Computed values

Q: What does LDA give for trigonal Al2AsGa2N3 (P3m1) (under 5 GPa pressure)?
A: The average DOS within approximately ±0.2 eV of the Fermi level is 0.168 states/eV per atom.

Q: What does r²SCAN+rVV10 give for tetragonal CuPt3 (I4/mmm) (using the Co3Cu cell parameters)?
A: The average DOS within approximately ±0.2 eV of the Fermi level is 0.772 states/eV per atom and the average band velocity magnitude at E_F is 3.922 10⁵ m/s.

Task: estimate the GGA-PBEsol result for hexagonal CaKP (P-62m).
Answer: formation energy -0.49 eV per atom

Experimentally, unstrained IrO2 (P42/mnm) has a volume of 10.68 Å³/atom (diffraction).
Q: What does r²SCAN give for rutile IrO2 (uniaxial [100] strain of +2%)?
A: The volume per atom is 10.6 Å3/atom.

Task: estimate the LDA result for monoclinic AlAs2Ga2InN2 (Pm) (under 6 GPa pressure).
Answer: volume per atom 16.1 Å3/atom

Task: estimate the mBJ result for rhombohedral CdHg2S5Zn2 (R3m) (using the MgHg2Zn2S5 cell parameters).
Answer: computed min. direct gap 1.780 eV

Task: estimate the MACE-MPA-0 (machine-learned potential) result for monoclinic Ag2B2SeTe3 (C2).
Answer: shear modulus (VRH average) 10.41 GPa, VRH Young's modulus 29.19 GPa, Poisson's ratio (Voigt–Reuss–Hill average) 0.402, isotropic aggregate V_P 3.201 km s⁻¹, aggregate shear-wave velocity V_S 1.297 km s⁻¹ and θ_D from elastic constants 152.8 K

Task: estimate the PET-MAD-S 1.6+D3(BJ) (machine-learned potential) result for tetragonal AsBSi2 (I-42d) ((001) in-plane biaxial strain of -0.75%).
Answer: energy relative to the unstrained structure 1.148 meV per atom and mean biaxial stress (tension positive) -1.524 GPa

Task: estimate the GGA-PBEsol result for InAl3P4 (Amm2) (at 3 GPa).
Answer: lowest q = 0 optical phonon frequency ν_opt (minus sign if imaginary) 60.39 cm-1, lattice thermal conductivity at 300 K, averaged over x, y and z 27.82 W/m·K and orientation-averaged phonon thermal conductivity at 300 K for isotopically pure material 27.87 W/m·K

Task: estimate the WC result for ScRh2PtB (P4/mmm).
Answer: lowest q = 0 optical phonon frequency ν_opt (minus sign if imaginary) 91.76 cm-1

Task: estimate the HSE06+D3(BJ) result for tetragonal FeS (P4/nmm) (uniaxial [100] strain of -1%) (remark: without LO-TO splitting).
Answer: highest Γ-point phonon frequency 464 cm-1

Q: What does GGA-PBEsol give for orthorhombic Ba2Pt2Zn (Immm) (remark: without LO-TO splitting)?
A: The highest Γ-point phonon frequency is 177 cm-1.

Task: estimate the r²SCAN result for InGaN2 (R3m) (+1% biaxial strain in the (0001) plane).
Answer: volume per atom 13.7 Å3/atom

Q: What does PET-MAD-S 1.6+D3(BJ) (machine-learned potential) give for AlTe (R3m) (at 8 GPa)?
A: The lattice thermal conductivity at 300 K, averaged over x, y and z is 10.61 W/m·K, the 300 K lattice thermal conductivity (LTC) transverse to the c axis is 11.40 W/m·K, the c-axis lattice thermal conductivity at 300 K is 9.038 W/m·K and the orientation-averaged phonon thermal conductivity at 300 K for isotopically pure material is 11.15 W/m·K.

Task: estimate the r²SCAN+rVV10 result for tetragonal Fe4Ni5 (I4/mmm).
Answer: average DOS within approximately ±0.2 eV of the Fermi level 0.863 states/eV per atom, spin polarization near the Fermi level -68.61 % and maximum local spin moment 3.035 μB

Q: What does r²SCAN give for orthorhombic S2Sc2Se2Sr (Cccm)?
A: The formation energy is -2.02 eV per atom.

In the lab, unstrained Mg2O4Si (forsterite, Pnma) shows an optical gap of 7.5 eV (single crystal, onset of absorption, possibly excitonic, band gap may be higher, optical transmission).
Q: What does MVS give for trigonal Mg2O4Si (P-3m1) (uniaxial [1-100] strain of +1.2%)?
A: The computed electronic band gap is 5.96 eV.

Task: estimate the HSE06 result for trigonal Be4Cd2S3Se3 (P3m1).
Answer: electron effective mass 0.30 m_e

Q: What does r²SCAN give for SrCa2As2 (P-3m1) (+2.4% biaxial strain in the (0001) plane)?
A: The out-of-plane strain normal to (0001) is -2.852 %.

When InPd3 (I4/mmm) is measured, the formation enthalpy is -212.6 kJ/mol (powder, 320 K, liquid-tin solution calorimetry).
Q: What does PET-OMAD-S (machine-learned potential) give for cubic InPd3 (Pm-3m)?
A: The formation energy is -0.45 eV per atom.

Task: estimate the r²SCAN result for hexagonal CdSc2 (P63/mmc).
Answer: average DOS within approximately ±0.2 eV of the Fermi level 0.547 states/eV per atom

Q: What does HSE06 give for hexagonal N2W (P-6m2) ((10-10) in-plane biaxial strain of +2.4%, no out-of-plane cell relaxation)?
A: The computed min. direct gap is 1.730 eV.

In experiments on TeO2 (P41212), the optical gap is 3.5 eV.
Q: What does AM05 give for alpha-TeO2 (P41212)?
A: The computed electronic band gap is 2.88 eV.

Q: What does PET-OMat-S (machine-learned potential) give for orthorhombic CoPtW (Imm2) (uniaxial [010] strain of -1%)?
A: The lowest q = 0 optical phonon frequency ν_opt (minus sign if imaginary) is 114.0 cm-1.